Calculated properties

* Fr4 Sb2 Zn1 (space group R3̄m, no. 166): HSE06 (remark: without LO-TO splitting) maximum zone-center phonon frequency (no LO-TO splitting) 271 cm⁻¹
* Al1 B4 Cd1 (space group P6/mmm, no. 191): PBEsol (remark: without LO-TO splitting) maximum zone-center phonon frequency (no LO-TO splitting) 906 cm⁻¹
* O2 Te1 (space group C2/c, no. 15): rVV10 (remark: without LO-TO splitting) maximum zone-center phonon frequency (no LO-TO splitting) 638 cm⁻¹; vs experiment: O2 Te1 (P41212): highest zone-centre phonon = 786 cm⁻¹ (at 85 K, by Raman scattering, on a single crystal)
* C2 Ge1 Pb5 (space group R3m, no. 160): r²SCAN (remark: without LO-TO splitting) maximum zone-center phonon frequency (no LO-TO splitting) 654 cm⁻¹
* Ir1 Sb1 V1 (space group F4̄3m, no. 216), at 2.5 GPa: LDA (remark: without LO-TO splitting) maximum zone-center phonon frequency (no LO-TO splitting) 222 cm⁻¹
* Bi2 Ca2 S1 Sr2 (space group I4/mmm, no. 139), uniaxial [001] strain of -3%: PET-MAD-S 1.6 (machine-learned potential) (remark: without LO-TO splitting) maximum zone-center phonon frequency (no LO-TO splitting) 373 cm⁻¹
* ordered K₀.₂Na₀.₈I (space group R3̄m, no. 166): r²SCAN (remark: without LO-TO splitting) maximum zone-center phonon frequency (no LO-TO splitting) 167 cm⁻¹
* Cd1 Po1 (space group F4̄3m, no. 216): PBEsol+SOC (remark: without LO-TO splitting) maximum zone-center phonon frequency (no LO-TO splitting) 119 cm⁻¹
* ordered InP₀.₅As₀.₂₅Sb₀.₂₅ (space group P3m1, no. 156), biaxial ε∥ = -1%, (0001) plane: PET-OMAD-S (machine-learned potential) (remark: without LO-TO splitting) maximum zone-center phonon frequency (no LO-TO splitting) 312 cm⁻¹
* kesterite-type Cu₂ZnSiTe₄: r²SCAN (remark: without LO-TO splitting) maximum zone-center phonon frequency (no LO-TO splitting) 333 cm⁻¹
* S4 Se6 Sn3 Ti2 (space group P3m1, no. 156): rVV10 (remark: without LO-TO splitting) maximum zone-center phonon frequency (no LO-TO splitting) 317 cm⁻¹
* A15 Cr₃Pt, at 4.5 GPa: HSE06 (remark: doubtful: the run may have ended in a false, metastable or unconverged electronic or spin state; without LO-TO splitting) maximum zone-center phonon frequency (no LO-TO splitting) 253 cm⁻¹